First-principles data

According to HISS, Pb3S4Zn (P4/mmm) (in the unit cell of Pb3SnS4) has a theoretical smallest direct gap of 1.134 eV.

At the MS2 level, CuSnY (P63mc) (in the unit cell of ZrCuSn) shows a density of states within about 0.2 eV of the Fermi level of 0.197 states/eV per atom.

At the PBEsol level, AgNi4Zn5 (P4/mmm) shows a volume of 12.2 Å³/atom.

Measurements on SnCl2 (Pnma) find a volume of 26.49 Å³/atom (diffraction). At the SevenNet-l3i5 (machine-learned potential) level, stannous chloride (P21/m) shows a volume of 31.7 Å³/atom.